First-principles data

1. cubic perovskite FeBaO3: LDA total magnetic moment per atom 0.69 μ_B/atom; vs observed: saturation moment per atom 0.7 μB (cubic perovskite, powder, in a saturating field, magnetisation)
2. VSe [P63/mmc], -1.2% biaxial strain in the (10-10) plane: LDA (remark: not the ground state) total magnetic moment per atom 1.27 μ_B/atom